We ran MACE-MPA-0 (machine-learned potential) on MgIrZn2 (I4/mmm) and found that its C44 is 74.63 GPa, its νH is 0.313, its polycrystalline longitudinal elastic wave velocity vl is 4.356 km/s, its aggregate shear-wave velocity VS is 2.272 km/s and its Debye temperature ΘD from the average sound velocity is 307.8 K. We ran DFT (PBEsol) on the (010) surface of monoclinic TaW2Mo4 (Cm, no. 8) (6.3 Å thin film) and found that its DOS near EF (about ±0.2 eV) is 0.940 states/eV per atom. When tetragonal SrCaGe (P4/nmm, no. 129) is calculated with MACE-MPA-0 (machine-learned potential), the C44 is 21.55 GPa, the νH is 0.255, the polycrystalline longitudinal elastic wave velocity vl is 4.396 km/s, the aggregate shear-wave velocity VS is 2.523 km/s and the Debye temperature ΘD from the average sound velocity is 263.4 K. When substitutional antimony on the tellurium site (site 6 of 6) in trigonal HfMo3Se2Te6 (P3m1, no. 156) (1 in every 24 substituted) is calculated with optB88-vdW (remark: doubtful: it includes the strain energy of another functional's geometry), the substitutional energy is 1.01 eV. We ran HISS on substitutional silicon on the phosphorus site in a sheet of P2WO8 (1 in every 6 substituted) and found that its net magnetic moment of the simulation cell (spin only) is 1 Bohr magnetons. When substitutional antimony on the silicon site (site 2 of 5) in tetragonal W3Mo2Si10 (I4/mmm, no. 139) (x_Sb = 2.5%) is calculated with DFT (r2SCAN), the lattice constant a is 3.222 Å, the c-axis lattice parameter is 39.17 Å, the average of the 10 shortest interatomic distances from the doping site is 2.705 Å and the atomic volume change ΔΩ/Ω0 is 1.193 %. When the (111) surface of Tl2ReCl6 (Fm-3m) (22.5 Å film) is calculated with hybrid DFT (HSE06) (remark: not the ground state), the magnetic moment per atom is 0.33 μB/atom. When the (100) surface of monoclinic Sc5NO5 (C2/m, no. 12) (14.0 Å thin film) is calculated with DFT (PBEsol), the calculated bandgap energy is 0.00 eV. We ran hybrid DFT (HSE06) on the (110) surface of tetragonal Ta4NbW (P4/mmm, no. 123) (6.9 Å thin film) and found that its calculated bandgap energy is 0.00 eV. When substitutional tin on the aluminum site (site 4 of 6) in trigonal AgCu3Al6 (P3m1, no. 156) (1 in every 24 substituted) is calculated with r2SCAN+SOC, the DOS near EF (about ±0.4 eV) is 0.254 states/eV per atom. We ran AM05 on substitutional indium on the cadmium site in trigonal MgCdZn2S4 (P3m1, no. 156) (1 in every 4 substituted) (remark: doubtful: it includes the strain energy of another functional's geometry) and found that its substitutional energy is 1.17 eV. We ran HSE03 on tetragonal Pd10AgAu (P4/mmm, no. 123) and found that its calculated bandgap energy is 0.00 eV. We ran rev-vdW-DF2 on the (100) surface of tetragonal SrNiGe3 (I4mm, no. 107) (4.3 Å thin film) (remark: doubtful: it includes the strain energy of another functional's geometry) and found that its surface energy per unit area is 0.93 J/m^2. When tetragonal Ca2MgCu4 (I4/mcm, no. 140) is calculated with mBEEF, the DOS near EF (about ±0.4 eV) is 0.428 states/eV per atom. We ran HSE06+D3 on β-As2Te3 and found that its lattice constant a is 4.020 Å, its theoretical density is 6.460 g/cc and its average distance from each atom to its closest neighbor is 2.834 Å. As measured, As2Te3 (R-3m) has a = 4.047, c = 29.492 Å (300 K, powder diffraction). As measured, As2Te3 (monoclinic, C2/m) has a density of 6.25 g/cm³. When substitutional lead on the arsenic site (site 1 of 2) in monoclinic TaNbAsP (Cc, no. 9) (1 in every 8 substituted) is calculated with DFT (PBEsol), the substitutional energy is 3.32 eV. We ran DFT (LDA) on a sheet of monoclinic VMoNbS6 (Cm, no. 8) (layer number N = 1) (remark: doubtful: it includes the strain energy of another functional's geometry) and found that its formation energy is -1.07 eV per atom. When the (001) surface of monoclinic Ti2W2C3 (C2/m, no. 12) (10.3 Å thin film) is calculated with SOGGA, the calculated bandgap energy is 0.00 eV. We ran DFT (r2SCAN) on the (10-10) surface of hexagonal MgIn2P2 (P63/mmc, no. 194) (13.6 Å thin film) and found that its DOS near EF (about ±0.2 eV) is 0.422 states/eV per atom. When the (010) surface of AgAuS2 (C2/m) (7.2 Å film) is calculated with DFT (r2SCAN), the WF is 4.58 eV. When the (100) surface of tetragonal GaAl4As2Sb3 (I-4m2, no. 119) (4.2 Å thin film) is calculated with DFT (LDA), the ionization energy is 5.20 eV. When the (001) surface of orthorhombic ZnO (Pnma, no. 62) (10.4 Å thin film) is calculated with DFT (LDA), the calculated bandgap energy is 1.09 eV. Measurements on bulk ZnO (wurtzite, P63mc) find a band gap of 3.38 eV. We ran OFR2 on trigonal Sc3Ag4Ge2 (P31m, no. 157) and found that its DOS near EF (about ±0.4 eV) is 0.466 states/eV per atom. We ran hybrid DFT (HSE06) on α-SnS (Pnma, no. 62) and found that its calculated bandgap energy is 1.19 eV. In experiments on it, the band gap is 1.15 eV (orthorhombic layered, 80 K, optical absorption).